First-principles data

Within r²SCAN+D4, AgCs2As [#63] (biaxial ε∥ = +4.5%, (001) plane) is found to have a volume per atom of 38.3 A^3/atom.

Within SG4, SnSiGe2 [P3m1] (+4.5% uniaxial strain along [1-100]) is found to have a volume per atom of 25.2 A^3/atom.

WV [#227] was studied in r2SCAN, where its bulk modulus K equals 258 GPa.

Within LDA, Fe9Ge [C2/m] (at 20 GPa) is found to have a mean density of states in a window of roughly ±0.2 eV centred on EF of 0.951 states/eV per atom, a spin polarisation near the Fermi level of 3.24 % and a largest on-site spin moment of 2.225 μB.

V3Ba2O9 [#4] (+2.25% axial strain in the [001] direction) was studied in r2SCAN (remark: without LO-TO splitting), where its maximum zone-center phonon frequency (no LO-TO splitting) equals 942 cm⁻¹.

rock salt indium monoselenide (+3% axial strain in the [001] direction) was studied in r2SCAN (remark: without LO-TO splitting), where its maximum zone-center phonon frequency (no LO-TO splitting) equals 108 cm⁻¹. Measurements on unstrained InSe (γ (3R), R3m) find a highest zone-centre phonon of 225 cm⁻¹ (single crystal, A1 nonpolar mode, Raman scattering).

RuV2 [#164] was studied in HSE06 (remark: doubtful: it includes the strain energy of another functional's geometry), where its formation energy equals -0.47 eV atom⁻¹.

RuNi [#123] was studied in r2SCAN, where its formation energy equals 0.18 eV atom⁻¹.

CdMg6O7 [#139] was studied in SevenNet-0 (machine-learned potential), where its elastic stiffness constant C44 equals 82.56 GPa, its VRH Poisson's ratio equals 0.282, its longitudinal wave velocity of the polycrystalline aggregate equals 7.707 km s⁻¹, its aggregate shear-wave velocity VS equals 4.244 km s⁻¹ and its Debye temperature from elastic constants equals 644.7 K.

KHI2 [#15] was studied in PBEsol, where its calculated electronic band gap equals 3.65 eV.

fcc palladium (+1.6% axial strain in the [111] direction) was studied in r2SCAN, where its volume per atom equals 15.0 A^3/atom. Experiment gives unstrained Pd (Fm-3m) a volume of 14.71 Å³/atom (diffraction).

Within r2SCAN, Zn3PbSe3Te [#156] (same cell size and shape as CdZn3Se3Te) is found to have a mean nearest-neighbor separation of 2.523 Å and a mean Pb-site bond distance (CN = 4) of 2.969 Å.

SnRb2BrI3 [#71] was studied in LDA (remark: doubtful: it includes the strain energy of another functional's geometry), where its formation energy equals -1.38 eV atom⁻¹.

Within PBEsol, Mo4CoNb3 [#123] is found to have a bulk modulus K of 231 GPa.

Within r2SCAN, TiW2Mo2C5 [P3m1] is found to have a volume per atom of 10.4 A^3/atom.

TaCoRh2 [P4/mmm] was studied in HISS, where its mean density of states in a window of roughly ±0.2 eV centred on EF equals 0.303 states/eV per atom and its Fermi-surface average of vF equals 6.115 10⁵ m/s.

Within HSE06, NbZr3Si4 [#6] is found to have a mean density of states in a window of roughly ±0.2 eV centred on EF of 0.351 states/eV per atom.

Within PBEsol, Sc3Ni2Cd [P4/mmm] is found to have a calculated electronic band gap of 0.00 eV.

BiScBa2O6 [#148] (under biaxial strain of +2% in the (0001) plane, other dimensions fixed) was studied in r2SCAN (remark: doubtful), where its E(ε) − E(0) equals 10.78 meV per atom and its ⟨σ∥⟩ (tension positive) equals 6.004 GPa.

Within r²SCAN+rVV10, MoMgSe4 [#15] (biaxial ε∥ = -1.5%, (010) plane) is found to have a volume per atom of 24.2 A^3/atom.

CoRu2Mo [#123] was studied in r2SCAN, where its basal-plane ρλ equals 6.609 10⁻¹⁶ Ω m² and its (ρλ)_c equals 8.111 10⁻¹⁶ Ω m².

Within PET-OMAD-S (machine-learned potential), NaLiNb2S4 [P-3m1] is found to have a bulk modulus K of 79 GPa.

WAlS4 [Cmmm] was studied in PBEsol, where its formation energy equals -0.61 eV atom⁻¹.

Within r2SCAN, SnMg2GeAs4 [#82] is found to have a formation energy of -0.39 eV atom⁻¹.